2H-SiC (P6_3mc, No. 186); r²SCAN; average volume per atom: 10.3 Å³/atom [measured: volume = 10.34 Å³/atom (diffraction)]
Cu (Fm-3m); LDA; average volume per atom: 11.1 Å³/atom [measured: volume = 11.81 Å³/atom (diffraction)]
MgCo7O8 (P3m1, No. 156), -0.75% uniaxial deformation along [0001]; GGA-PBE (remark: not the ground state); mean lateral strain ε_lat: 0.262 %
HfSe2 (P2_1/c, No. 14); GGA-PBEsol; Voigt–Reuss–Hill shear modulus: 34.62 GPa; VRH-averaged elastic modulus E: 86.49 GPa
NiInSi (I4mm, No. 107); r²SCAN+rVV10 (remark: doubtful: it includes the strain energy of another functional's geometry); formation enthalpy: 0.07 eV per atom
bcc Fe (Im-3m); r²SCAN; net magnetization: 2.65 μB/atom [measured: saturation moment per atom = 2.22 μB (magnetization)]
ordered Ta0.5Nb0.5C (P4/mmm, No. 123); GGA-PBE; average volume per atom: 11.2 Å³/atom
Ru2CoPd (P4/mmm, No. 123); PET-OMat-S (machine-learned potential); formation enthalpy: 0.22 eV per atom
InGaPAs (Pmm2, No. 25), (100) plane strained biaxially by +1%; GGA-PBE; lattice constant a: 4.089 Å; b-axis lattice constant: 4.180 Å; lattice parameter c: 5.939 Å; volumetric mass density: 4.752 g/cm^3; mean nearest-neighbor separation: 2.497 Å; shortest P–neighbor distance in the first coordination shell: 2.441 Å
Ga6AlAs7 (R3m), +1.5% uniaxial strain along [1-100]; GGA-PBEsol; calculated min. direct gap: 0.426 eV
Pb2ZrTiO6 (Pmm2, No. 25), (010) plane strained biaxially by -2.4%; LDA; directionally averaged hole effective mass (harmonic mean): 0.443 m_0; ΔE vs. the undeformed cell: 11.79 meV atom⁻¹; average in-plane normal stress (+ tensile, − compressive): -6.341 GPa
α-MnTe; GGA-PBEsol; density of electronic states g(E) within roughly 0.2 eV on either side of the Fermi level: 0.146 states/eV per atom; maximum local spin moment: 3.894 μ_B [measured: ordered moment = 5 μB (NiAs type, for Mn)]
Mg2Cd3HgTe6 (Cm, No. 8); r²SCAN+D3(BJ) (remark: doubtful: it includes the strain energy of another functional's geometry); formation enthalpy: -0.62 eV per atom
TaVO4 (Pmn21), on the lattice of TaNbO4; LDA; net magnetization: 0.30 μB/atom
ordered Ge0.25Si0.75O2 (Immm, No. 71), under 8 GPa; MACE-MPA-0 (machine-learned potential) (remark: without LO-TO splitting); maximum zone-center phonon frequency (no LO-TO splitting): 932 cm^-1
ZrTa2C3 (P-3m1, No. 164); rev-vdW-DF2 (remark: doubtful: it includes the strain energy of another functional's geometry); formation enthalpy: -0.82 eV per atom